Formula  Symmetry  System  lab value  Functional  Remark  Result
tungsten molybdenum sulfide WMo3S8  P1  substitutional scandium impurity at the molybdenum site (site 2 of 3), 1 in every 12 substituted  -  HSE06 hybrid DFT  doubtful  net spin magnetic moment per cell 0.500 μ_B; highest spin moment of any atom 0.127 μ_B
SnSSe  Cm  sheet, 1 layer  SnSSe (alloy, P-3m1): band gap 1.59 eV (nanostructure, diffuse reflectance)  HSE06 hybrid DFT  -  computed energy band gap 1.65 eV
W2S3Se  Pmn2_1  two-dimensional structure, 1-layer-thick film  -  DFT-LDA  doubtful  E_vac − E_CBM 4.18 eV
AgCuIn4  I422  (100) surface, 6.9 Å film  -  PET-OMAD-S (machine-learned potential)  -  surface energy γ 0.65 J m⁻²
2H-InSe  P6_3/mmc  -4.5% biaxial strain in the (0001) plane  unstrained InSe (P63/mmc): a = 4.005, c = 16.64 Å  PBE+D3(BJ)  -  cell length a 3.852 angstrom; cell length c 17.21 angstrom
BiSbTe3  Cm  two-dimensional structure, 1-layer-thick film  -  DFT-LDA  -  E_vac − E_CBM 4.32 eV
zirconium bromide ZrBr  R-3m  -  -  DFT (PBEsol)  -  mean Fermi speed 1.989 10⁵ m/s
CuPt-ordered InGaSb2(11-20) surface  -  d_slab = 8.9 Å  -  DFT-LDA  -  ionization potential (IP) 4.76 eV